- tetragonal tin disulfide (SnS₂) (I4̄2d, #122), +2.4% biaxial strain parallel to (001): HSE06@PBE computed minimum direct energy gap 2.877 eV [lab value: unstrained SnS2 (CdI2 type (C6), P-3m1): smallest direct gap 2.88 eV (direct transition, optical absorption)]
- antimony trisulfide (Sb₂S₃), ultrathin sheet: PBE+D4 computed minimum direct energy gap 1.033 eV
- hexagonal AlBN₂ (P6̄m2, #187): DFT-LDA computed minimum direct energy gap 2.327 eV
- monoclinic GeSiN₂O (P2₁, #4), (100) biaxial strain, ε_∥ = +2%, ε_⊥ = 0: r2SCAN+D3(BJ) computed minimum direct energy gap 3.795 eV
- tetragonal AlBa₂NbO₆ (P4/mmm, #123): HSE06@PBE computed minimum direct energy gap 2.738 eV
- cubic Ba₂ZrTiO₆ (Fm3̄m, #225), input cell with Fm-3m symmetry: HSEsol computed minimum direct energy gap 3.794 eV
- C (Fd-3m), -0.5% biaxial strain in the (001) plane: GFN1-xTB (tight binding) computed minimum direct energy gap 5.984 eV [lab value: unstrained C (diamond, Fd-3m): smallest direct gap 7.12 eV (natural diamond, onset of direct absorption, optical absorption)]
- tetragonal lithium phosphate (Li₃PO₄) (I4/mmm, #139): hybrid DFT (HSE06) computed minimum direct energy gap 5.116 eV [lab value: Li3PO4 (Pnma): optical gap 8.16 eV (single crystal, 293 K, optical absorption edge at K = 100 cm-1)]
- cubic spinel zinc indate: DFT (r2SCAN) computed minimum direct energy gap 1.932 eV
- monoclinic Ge₃Si (C2/m, #12): rev-vdW-DF2 (remark: doubtful: the gap is so narrow that the bands may be crossed or inverted) computed minimum direct energy gap 0.352 eV
- tetragonal Ba₂ZrPbO₆ (I4/m, #87): SCAN computed minimum direct energy gap 2.589 eV
- tetragonal GeSiO₄ (P4̄2₁m, #113), cell parameters taken from SnSiO₄: DFT-LDA computed minimum direct energy gap 0.736 eV